Simulation summary

lanthanum aluminum phosphide LaAlP2 (P3m1) by PET-OMAD-S (machine-learned potential) => cell volume per atom 26.9 Å^3/atom
CuSbOS (R3m), at 2 GPa by GGA-PBE => cell volume per atom 17.2 Å^3/atom
platinum zirconium selenide Pt4ZrSe10 (P-3m1) by PBE+D3(BJ) => cell volume per atom 20.8 Å^3/atom
10H-silicon carbide (P3m1), +1% uniaxial deformation along [0001] by GFN1-xTB (tight binding) => cell volume per atom 11.4 Å^3/atom; vs experimental value: unstrained SiC (P3m1): volume 10.34 Å³/atom (diffraction)
TiTaNbCo9 (P4mm), -0.8% biaxial strain in the (100) plane by GGA-PBE => cell volume per atom 11.7 Å^3/atom
antimony telluride (C2/c), pressure: 2 GPa by PBE+D3(BJ) => cell volume per atom 28.1 Å^3/atom; vs experimental value: Sb2Te3 (R-3m) at ambient pressure: volume 31.97 Å³/atom (302 K, diffraction)
lithium iodate (P6_3), under biaxial strain of +2% in the (0001) plane by MACE-MPA-0+D3(BJ) (machine-learned potential) => cell volume per atom 13.3 Å^3/atom; vs experimental value: unstrained LiIO3 (P63): volume 13.44 Å³/atom (diffraction)
Ti2W2S7Se (Pm) by PBE+D3(BJ) => cell volume per atom 18.2 Å^3/atom
KO3Br (R3m), under biaxial strain of -2% in the (0001) plane by PBEsol+D3 (remark: doubtful: it relaxed to a cell whose proportions differ from the given one's by over 8%) => cell volume per atom 15.4 Å^3/atom; vs experimental value: unstrained KO3Br (R3m): volume 16.95 Å³/atom (diffraction)
AlB4N3Sb2 (Cm) by r²SCAN+D3(BJ) => cell volume per atom 15.0 Å^3/atom
Ti3Ni3Al2 (Pm) by GGA-PBEsol => cell volume per atom 13.3 Å^3/atom
ZrCoBi intermetallic (F-43m), -0.75% uniaxial deformation along [110] by GGA-PBEsol => cell volume per atom 19.2 Å^3/atom
HfSi3C4 (P3m1) by PET-OMat-S (machine-learned potential) => cell volume per atom 11.9 Å^3/atom
Pd12ZnAl3 intermetallic (P4/mmm) by GGA-PBE => cell volume per atom 14.9 Å^3/atom
TaWSe3Te (P3m1), under biaxial strain of -1.2% in the (0001) plane by rev-vdW-DF2 => cell volume per atom 22.0 Å^3/atom
silver tantalum niobium oxide Ag2TaNbO6 (R3), pressure: 6 GPa by GGA-PBEsol => cell volume per atom 11.6 Å^3/atom
aluminum tin oxide Al2Sn2O7 (C2/m) by r²SCAN => cell volume per atom 12.8 Å^3/atom
YAg2 intermetallic (I4/mmm) by PET-OMAD-S (machine-learned potential) => cell volume per atom 20.5 Å^3/atom
Ag5NiF8 (R-3m) by PBE+U => cell volume per atom 16.5 Å^3/atom
WAl intermetallic (P4/mmm) by GGA-PBE => cell volume per atom 15.5 Å^3/atom
Ga4BAs2Sb3 (R3m) by GGA-PBE => cell volume per atom 25.1 Å^3/atom
Ga2PAs (Pmn2_1), +0.8% uniaxial deformation along [010] by GGA-PBEsol => cell volume per atom 21.4 Å^3/atom
purple plague (AuAl2), +0.5% uniaxial deformation along [111] by LAK => cell volume per atom 18.4 Å^3/atom; vs experimental value: unstrained AuAl2 (Fm-3m): volume 18.00 Å³/atom (diffraction)
magnesium zinc oxide Mg2ZnO3 (P-3m1), under biaxial strain of -0.8% in the (0001) plane by GGA-PBEsol => cell volume per atom 9.4 Å^3/atom